Simulation summary

HSE06 gives trirutile ZnSb2O6 a calculated band gap of 2.72 eV. As measured, ZnSb2O6 (P42/mnm) has a band gap of 3.31 eV (single crystal, 295 K, UV-vis absorption edge).